Calculated properties

Experimentally, Bi2O3 (alpha, monoclinic, P21/c) has a bulk modulus of 85.4 GPa (powder, 300 K, high-pressure synchrotron XRD). When cubic Bi2O3 (bismuth sesquioxide) [Fd-3m] is calculated with r2SCAN+rVV10, Reuss's bound at 300 K, the Reuss bulk modulus at 300 K by r2SCAN is 36.5 GPa.
We ran HSE06 on triclinic (NH4)2K10NaZn6RhF28 [P1] and found that its computed least direct gap is 4.54 eV and its computed band gap with spin-orbit coupling is 4.46 eV.
We ran HSE06 on zircon-type ScPO4 [I41/amd] (temperature: 300) and found that its lattice thermal conductivity in its best direction at 300 K by the Boltzmann equation in HSE06 is 19.77 W/(m K), its mean lattice thermal conductivity with one isotope of each element at 300 K by the Boltzmann equation in HSE06 is 15.19 W/(m K), its share of the heat-carrying phonons' scattering that is by four-phonon collisions at 300 K by the Boltzmann equation in HSE06 is 6.9 %, its free path beyond which half of the heat is carried at 300 K by the Boltzmann equation in HSE06 is 23.9 nm, its lattice thermal conductivity along a at 300 K by the Boltzmann equation in HSE06 is 12.85 W/(m K) and its lattice thermal conductivity along b at 300 K by the Boltzmann equation in HSE06 is 12.85 W/(m K).
As measured, V2O3 (R-3c) has an ordered moment of 1.2 μB (for V). When corundum-type divanadium trioxide is calculated with r2SCAN (remark: the magnetic order is undecided), the largest atomic moment is 1.37 μB, the magnetisation is 0.00 T and the size of the spin polarisation at Fermi level is 0.00 %.
We ran r2SCAN on the (20-1) surface of monoclinic Cu3Al [C2/m] and found that its surface energy is 1.59 J/m².
When cubic NiO2 (nickel(IV) oxide) [Fd-3m] (temperature: 300) is calculated with r2SCAN+U, the lattice thermal conductivity in its best direction at 300 K by the Boltzmann equation in r2SCAN+U is 96.11 W/(m K), the mean lattice thermal conductivity with one isotope of each element at 300 K by the Boltzmann equation in r2SCAN+U is 106.78 W/(m K), the share of the heat-carrying phonons' scattering that is by four-phonon collisions at 300 K by the Boltzmann equation in r2SCAN+U is 2.0 %, the free path beyond which half of the heat is carried at 300 K by the Boltzmann equation in r2SCAN+U is 199.1 nm, the lattice thermal conductivity along a at 300 K by the Boltzmann equation in r2SCAN+U is 96.11 W/(m K) and the lattice thermal conductivity along b at 300 K by the Boltzmann equation in r2SCAN+U is 96.11 W/(m K).
Experimentally, GdBiFe2O6 (alloy, Pnma) has a band gap of 1.8 eV (UV-vis absorption). When orthorhombic GdBiFe2O6 [Pmc2_1] is calculated with HSE06, the computed band gap is 3.42 eV.
When orthorhombic MoO3 (molybdic anhydride) [Ama2] is calculated with r2SCAN+U, the bulk modulus is 45 GPa.